Calculated properties

La2PdSi (Amm2) | N12 | ΔH_f -0.80 eV/atom
HgBiP (P3m1) | PET-OMAD-S (machine-learned potential) (remark: without LO-TO splitting) | maximum zone-center phonon frequency (no LO-TO splitting) 205 1/cm
Ga4SnSb2Te (I-42m) | PET-OMAD-S (machine-learned potential) | polycrystalline shear modulus in the Voigt-Reuss-Hill approximation 24.11 GPa | E_Hill 61.50 GPa | C11 67.31 GPa | C12 35.66 GPa | C13 34.53 GPa | C33 66.48 GPa
Mg2VI6 (P-31m) | DSH | largest atomic spin magnetic moment 2.725 μB
SrIr2Si2 (I4/mmm) | r²SCAN | ΔH_f -0.96 eV/atom
Mg2NiAu (Fm-3m) | optPBE-vdW | electronic DOS in a window of about ±0.2 eV centered on the Fermi energy 0.430 states/eV per atom | Fermi velocity averaged over the Fermi surface 8.058 10⁵ m/s
TiAg2 (P6/mmm) | PBEsol+DMFT | max. long-lived d moment (PM state) 0.350 μB | maximum equal-time d-shell moment 1.732 μB | quasiparticle mass enhancement 1.295
magnesium carbonate (P321) | evGW0@r2SCAN | computed energy band gap 8.93 eV
K2ThPbSeS3 (Pm) | PET-OMat-S (machine-learned potential) | wavenumber of the lowest-lying optical phonon at the Brillouin zone centre (negative if imaginary) 42.13 1/cm
orthorhombic vanadium pentoxide (Pmmn), (001)-plane biaxial strain: +0.5% | PBEsol (remark: without LO-TO splitting) | maximum zone-center phonon frequency (no LO-TO splitting) 1025 1/cm; vs observed: unstrained V2O5 (Pmmn): highest zone-centre phonon 992 cm⁻¹ (Raman spectroscopy)
Zr2VCr (R-3m), at the lattice parameters of Zr2VMo | MACE-MPA-0 (machine-learned potential) | highest phonon frequency at q = 0 for the cell used in the calculation 165.3 1/cm
ScRu2P2 (I4/mmm) | AM05 | electronic DOS in a window of about ±0.2 eV centered on the Fermi energy 0.397 states/eV per atom
LiScSTe (P3m1) | mBEEF (remark: doubtful: the cell isn't fully relaxed) | ΔH_f -1.61 eV/atom
Bi4Te3O4 (Amm2) | r²SCAN | electronic DOS in a window of about ±0.4 eV centered on the Fermi energy 0.145 states/eV per atom
LiBaAgVSe4 (I-4) | vdW-DF-cx (remark: doubtful: it includes the strain energy of another functional's geometry) | ΔH_f -0.95 eV/atom
Li2PtO3 (C2/m) | TASK | average electron effective mass 1.50 m0
RbKMgH4 (I4mm) | PBEsol+D3(BJ) (remark: doubtful) | hole conductivity effective mass (directional harmonic mean) 0.685 m0
Ga5P3As2 (Imm2) | r²SCAN | ΔH_f -0.49 eV/atom
Ag2ZnSnS4 (I-42m), -1% biaxial strain in the (110) plane | HSE06 | computed lowest direct band-gap energy E_dir 1.377 eV | strain-induced change in total energy 1.504 meV per atom | mean biaxial stress (tension positive) -1.035 GPa
RbBr3 (P-1) | PET-OMAD-S (machine-learned potential) | volume 40.5 Å^3/atom
Cd2HgZnTe4 (Amm2) | PET-OMAD-S (machine-learned potential) | volume 32.7 Å^3/atom
YBS3 (C2/m) | PBEsol | wavenumber of the lowest-lying optical phonon at the Brillouin zone centre (negative if imaginary) 108.0 1/cm
LaAuSe2 (C2/m), (001)-plane biaxial strain: -2% | HSE06 | computed energy band gap 1.73 eV
CuAgIn2Se2Te2 (P1), +1.5% [010]/[100] shear strain | PBEsol | strain-induced change in total energy 0.476 meV per atom | tangential stress 0.360 GPa
MgCdZn2Se2S2 (C2) | MACE-MPA-0+D3(BJ) (machine-learned potential) | K_0 61 GPa
SrZn2GaSi (I4mm), ε_[100] = +0.8%, uniaxial | MS0 | volume 19.5 Å^3/atom
Ga4AlBN6 (R3), +2% uniaxial strain along [0001], other dimensions held | r²SCAN (remark: without LO-TO splitting) | maximum zone-center phonon frequency (no LO-TO splitting) 777 1/cm
Cd2Ge2PAs3 (C2) | r²SCAN | average electron effective mass 0.04 m0
defect stannite zinc indium selenide (I-42m) | WC | volume 26.4 Å^3/atom; vs observed: ZnIn2Se4 (I-4): volume 26.60 Å³/atom (diffraction)
YRh2Sn (I4/mmm) | PBEsol | ρ × λ (directional average) 15.78 10⁻¹⁶ Ω m² | basal-plane ρλ 46.19 10⁻¹⁶ Ω m² | out-of-plane (c-axis) ρλ product 6.814 10⁻¹⁶ Ω m² | ν (Hill average) 0.339 | v_L (polycrystal) 4.835 km s⁻¹ | polycrystalline shear wave velocity 2.386 km s⁻¹
Lu2S2Te (Immm) | PBEsol+D3(BJ) | computed energy band gap 1.58 eV
K4GaBr5 (I4) | HSE06 | a-axis length 10.45 Å | c lattice constant 6.640 Å | mass per unit volume 2.868 g/cc | average nearest-neighbor distance 3.192 Å